Computed values

Q: What does DFT-r2SCAN give for PbWO$_5$ [No. 6]?
A: The density is 8.073 g/cm³, the mean distance to the nearest neighbour is 1.920 Å, the lattice constant a is 6.591 Å, the lattice constant b is 3.763 Å, the lattice constant c is 7.813 Å and the β of the conventional cell is 90.85 °.

Q: What does DFT-PBE give for AlSc2N3 [Immm] (-0.5% uniaxial strain along [001])?
A: The calculated band gap is 0.52 eV.

In the lab, NaAu2 (C15 (Cu2Mg type), Fd-3m) at ambient pressure shows a = 7.79 Å.
Task: estimate the DFT-PBEsol result for cubic Laves phase NaAu$_2$ (under 2.5 GPa pressure).
Answer: lattice constant a 7.771 Å, density 11.80 g/cm³ and mean distance to the nearest neighbour 2.906 Å

Q: What does Stillinger-Weber (force field) give for Hg4TeSe3 [P-43m]?
A: The volume is 29.5 Å³ per atom.

Task: estimate the DFT-PBE result for a sheet of MoSSe (+1.6% uniaxial strain in its plane, at right angles to a shortest lattice vector) (remark: doubtful).
Answer: ionization potential 5.99 eV

Q: What does DFT (LDA) give for Mg$_2$AsI [No. 160] (+1.5% uniaxial strain parallel to [11$\bar{2}$0])?
A: The calculated smallest direct gap is 0.416 eV.

Q: What does DFT-r2SCAN give for InSe [No. 140] (lattice fixed to that of InTe)?
A: The lowest optical phonon at the zone centre (negative if imaginary) is -45.70 cm⁻¹.

Q: What does DFT-PBE give for Ga2AsSb [R3m]?
A: The energy of formation is -0.23 eV per atom.

Q: What does HSE06@PBE give for Mg3B2Se6 [Pnnm]?
A: The calculated band gap is 2.24 eV.

Q: What does DFT-PBEsol give for HfWO5 [I4mm] (remark: doubtful: it includes the strain energy of another functional's geometry)?
A: The energy of formation is -2.60 eV per atom.

Task: estimate the DFT-PBE result for YSc$_2$In$_2$N$_5$ [No. 71] ((001) in-plane biaxial strain of +1.6%, no out-of-plane cell relaxation) (remark: doubtful).
Answer: mean electronic relative permittivity 10.58 and long-wavelength refractive index (mean over directions) 3.252

Task: estimate the revPBE+D3 result for ice VIII (H$_2$O) ((001) plane strained biaxially by -0.5%).
Answer: energy relative to the unstrained cell 0.068 meV/atom and mean in-plane stress, positive in tension -0.392 GPa

Q: What does DFT-PBEsol give for ordered Ga$_{0.25}$Al$_{0.75}$N [No. 156] ((0001) plane strained biaxially by -1.5%)?
A: The lowest optical phonon at the zone centre (negative if imaginary) is 127.0 cm⁻¹ and the mean electronic relative permittivity is 4.797.

In experiments on unstrained SiC (F-43m), the volume is 10.35 Å³/atom (diffraction).
Task: estimate the SevenNet-l3i5 (machine-learned potential) result for beta-SiC (+1.5% uniaxial strain parallel to [110]).
Answer: volume 10.6 Å³ per atom

Q: What does PBE0 give for ordered Sc$_{0.25}$Al$_{0.75}$N [No. 221] (under 12 GPa pressure)?
A: The calculated smallest direct gap is 4.085 eV.

Task: estimate the DFT-HSE06 result for Cd2TiSnO6 [R3] (+2% biaxial strain in the (0001) plane).
Answer: calculated smallest direct gap 3.746 eV

Task: estimate the DFT-PBE result for SrZrPd$_4$Ga$_4$ [No. 99] ((001) plane strained biaxially by -3%).
Answer: density of states within about 0.2 eV of the Fermi level 0.592 states/eV per atom, energy relative to the unstrained cell 9.305 meV/atom and mean in-plane stress, positive in tension -2.723 GPa

Q: What does DFT-PBEsol give for ordered Cd$_{0.5}$Zn$_{0.5}$S [No. 115] ((001) plane strained biaxially by +0.75%)?
A: The lattice constant a is 3.963 Å, the lattice constant c is 5.600 Å, the density is 4.568 g/cm³, the mean distance to the nearest neighbour is 2.387 Å, the shortest distance from Cd to its first shell of neighbours is 2.513 Å and the longest distance from Cd to its first shell of neighbours is 2.513 Å.

Task: estimate the DFT-r2SCAN result for β-Zr$_2$N$_2$S (-1.5% uniaxial strain parallel to [1$\bar{1}$00]).
Answer: lowest optical phonon at the zone centre (negative if imaginary) 68.19 cm⁻¹, mean electronic relative permittivity 8.606 and long-wavelength refractive index (mean over directions) 2.934

Measurements on SnO2 (P42/mnm) find a band gap of 3.5 eV (approximate).
Q: What does MS2 give for SnO2 [P42/nmc]?
A: The calculated smallest direct gap is 1.372 eV.

Task: estimate the Stillinger-Weber (force field) result for Cd2SSe [P-4m2] (-1.5% biaxial strain in the (001) plane).
Answer: energy relative to the unstrained cell 3.995 meV/atom and mean in-plane stress, positive in tension -1.654 GPa

Q: What does DFT-PBEsol give for ordered Hf$_{0.5}$Zr$_{0.5}$O$_2$ [No. 47]?
A: The volume is 12.5 Å³ per atom.

Q: What does WC give for a sheet of FePTe3 (+2% uniaxial strain in its plane, at right angles to a shortest lattice vector)?
A: The density of states within about 0.2 eV of the Fermi level is 0.755 states/eV per atom, the energy relative to the unstrained cell is 2.229 meV/atom and the uniaxial stress, positive in tension is 0.939 N/m.

Task: estimate the LAK result for TaWNi$_6$ [No. 187] ((0001) plane strained biaxially by -0.8%).
Answer: density of states within about 0.2 eV of the Fermi level 0.503 states/eV per atom